Computed values

DFT-PBE run on Ge3C in #156 finished: density of states within about 0.2 eV of the Fermi energy = 0.096 states/eV per atom
DFT (r2SCAN) run on half-Heusler ThNiSn finished: ΔEf = -0.7 eV/atom
PET-OMat-S (machine-learned potential) run on In4GaAl3N8 in #8 finished: ΔEf = -0.5 eV/atom
DFT-PBEsol run on Cu5NiSn2 in Pm finished: calculated band gap = 0.0 eV
DFT-PBE run on ordered InP0.5As0.5 in #115 finished: V/N = 28 A^3/atom
GFN1-xTB (tight binding) run on 3C-SiC in F-43m, -2% biaxial strain in the (111) plane finished: strain energy Es = 14.37 meV per atom, average of the two in-plane principal stresses (tension taken as positive) = -10.52 GPa
DFT-PBE run on vanadium carbide in #225, lattice parameters set to TaC values finished: density of states at the Fermi energy = 0.804 states/eV per atom, ⟨vF⟩ = 3.571 10⁵ m/s, largest atomic spin magnetic moment = 0.001 μ_B
DFT-PBEsol run on Cu3Co in #123 finished: magnetic moment = 0.3 μB/atom
MS2 run on BaAl2ZrO6 in #123 finished: calculated band gap = 2.0 eV
PBE0@PBE run on Pb2CdBr6 in #156 finished: calculated lowest direct bandgap = 3.849 eV
DFT-PBE run on 3C-aluminum nitride, (111) biaxial strain, ε = +0.75% finished: strain energy Es = 1.774 meV per atom, average of the two in-plane principal stresses (tension taken as positive) = 3.505 GPa
PW91 run on HfSnO4 in #115 finished: calculated lowest direct bandgap = 1.551 eV
DFT-PBE run on ordered V3Ge0.5Si0.5 in #200, [001] axis strained by +2.4%, remaining dimensions unchanged finished: calculated band gap = 0.0 eV
hybrid DFT (HSE06) run on CsI in Fm-3m, -3% biaxial strain in the (001) plane finished: calculated lowest direct bandgap = 5.119 eV; vs expt.: unstrained CsI (Pm-3m): band gap = 6.4 eV
DFT-PBE run on BiSbSe3, 2D sheet finished: calculated band gap = 0.6 eV
DFT-PBEsol run on B2 nickel monoaluminide finished: density of states within about 0.2 eV of the Fermi energy = 0.413 states/eV per atom
DFT-PBEsol run on TaVSe5 in #6 finished: V/N = 28 A^3/atom
GFN1-xTB (tight binding) run on GaAl2P2As in #44, shear strain of +1.5% between the [001] and [100] directions finished: lowest optical-branch frequency at the BZ center (negative for an imaginary mode) = 82.34 cm^-1
vdW-DF2 run on InGe2SbTe5 in P3m1 (remark: doubtful: the gap is so narrow that the bands may be crossed or inverted) finished: calculated lowest direct bandgap = 0.522 eV
optB86b-vdW run on selenium in #12 finished: V/N = 23 A^3/atom; vs expt.: Se (P21/c): volume = 28.47 Å³/atom (173 K, diffraction)
DFT-PBE run on CdHg2Te3 in P3m1 finished: V/N = 37 A^3/atom
DFT-PBE run on CsCl-type cobalt aluminide, 5 GPa finished: calculated band gap = 0.0 eV; vs expt.: CoAl (Pm-3m) at ambient pressure: band gap = 0 eV (metallic, no gap)
DFT-PBEsol run on Fe3CuZn4 in #229 (remark: not the ground state) finished: magnetic moment = 0.0 μB/atom
revPBE run on GaAl2Sb2As in P3m1 (remark: doubtful: the gap is so narrow that the bands may be crossed or inverted) finished: calculated band gap = 0.1 eV
MACE-MPA-0 (machine-learned potential) run on zirconium germanate in #115 (remark: without LO-TO splitting) finished: highest Γ-point phonon frequency = 670 cm^-1; vs expt.: ZrGeO4 (I41/a): highest zone-centre phonon = 802 cm⁻¹ (powder, Raman spectroscopy)
DFT-PBEsol run on ordered RuGe0.75Si0.25 in #146 (remark: doubtful: the gap is so narrow that the bands may be crossed or inverted) finished: calculated band gap = 0.1 eV
DFT-PBEsol run on barium sulfide in #194, optimized from the NiAs prototype finished: ΔEf = -2.0 eV/atom; vs expt.: BaS (Fm-3m): formation enthalpy = -465 kJ/mol (293 K)
PBEsol+D3(BJ) run on α-SnCN2H5I3 in #38, +1.5% uniaxial strain parallel to [010] finished: calculated lowest direct bandgap = 0.682 eV
DFT-PBEsol run on YGa2N3 in #156, lattice parameters set to InGa2N3 values finished: calculated lowest direct bandgap = 1.682 eV
DFT-PBE run on Ti2MnFe in P4/mmm, +1.5% biaxial strain in the (001) plane (remark: without LO-TO splitting) finished: highest Γ-point phonon frequency = 343 cm^-1
PET-OMat-S (machine-learned potential) run on Fe3Pd2 in #139 finished: lowest optical-branch frequency at the BZ center (negative for an imaginary mode) = 63.66 cm^-1
DFT (r2SCAN) run on iron platinum in #221 (remark: not the ground state) finished: magnetic moment = 1.8 μB/atom; vs expt.: FePt (L1_0, P4/mmm): saturation moment per atom = 1.7 μB (approximate value, magnetometry)